First-principles data

BaMg2Si2 [I4/mmm] | DFT (PBE) | volume 24.0 Å³/atom; vs experiment: volume 23.98 Å³/atom (diffraction)
ScBe2C2 [No. 194] | DFT (r2SCAN) | volume 9.1 Å³/atom
ZrNF [No. 14] | hybrid DFT (HSE06) | net moment 0.00 μB/atom
Sr2AsI [No. 166] | GW (G0W0 from r2SCAN) | calculated band gap 2.79 eV
Pt5P2 [No. 15] | DFT (PBE) | net moment 0.00 μB/atom
CaBiO2I [No. 63] | r2SCAN+rVV10 | energy of formation -2.04 eV/atom
Ba2Mn3As3F [No. 123] | r2SCAN+rVV10 | calculated band gap 0.58 eV
BaMn2Ni2As3 [Cmc21] | DFT (r2SCAN) | net moment 0.91 μB/atom
KAuO2 [Pmmm] | r2SCANh | calculated band gap 2.51 eV
Fe6NiSn [No. 166] | DFT (r2SCAN) | energy of formation 0.05 eV/atom
KPt3PbS2 [No. 166] | r2SCAN+rVV10 | energy of formation -0.48 eV/atom
ZrOs2 [P63/mmc] | DFT (r2SCAN) | volume 16.7 Å³/atom; vs experiment: volume 16.57 Å³/atom (diffraction)
KAgFe2O4 [P-3m1] | r2SCAN+U | calculated band gap 1.81 eV
kieserite (MgSO4·H2O) | hybrid DFT (HSE06) | calculated band gap 7.62 eV
TlBi2O4Br [No. 123] | HSE06 with spin-orbit coupling | excess of the least direct gap over the band gap by HSE06 with spin-orbit coupling 0.76 eV | narrowing of HSE06's band gap by spin-orbit coupling 0.21 eV
Ni3PtH [No. 221] | DFT (r2SCAN) | bulk modulus 221 GPa